Relaxed structures from a DFT study of wurtzite CdSe (P63mc) with Cl on 6.25% of the Se sites (1.1×10²¹ cm⁻³); periodic array of neutral dopants, at the undoped r2SCAN+rVV10 lattice

They can include metastable forms, forms that only their symmetry keeps from distorting, and reference structures, such as a clean host or a free molecule. Many lattices were held, and may come from another functional.

A doped cell (Cd16Se15Cl), relaxed in r2SCAN on the undoped crystal's lattice:
{"group": "P3m1", "cell": {"a": 8.633, "c": 14.086}, "sites": [["Cd", "1a", 0, 0, 0.2538], ["Cd", "1a", 0, 0, 0.7431], ["Cd", "1b", "1/3", "2/3", 0.0104], ["Cd", "1b", "1/3", "2/3", 0.4971], ["Cd", "3d", 0.3291, 0.1645, 0.0013], ["Cd", "3d", 0.3357, 0.1679, 0.4989], ["Cd", "3d", 0.5002, 0.0004, 0.2489], ["Cd", "3d", 0.5074, 0.0148, 0.7485], ["Cl", "1b", "1/3", "2/3", 0.8138], ["Se", "1a", 0, 0, 0.0656], ["Se", "1a", 0, 0, 0.5576], ["Se", "1b", "1/3", "2/3", 0.3101], ["Se", "3d", 0.0022, 0.5011, 0.5628], ["Se", "3d", 0.328, 0.164, 0.8134], ["Se", "3d", 0.3351, 0.1675, 0.3115], ["Se", "3d", 0.501, 0.0021, 0.0601]]}
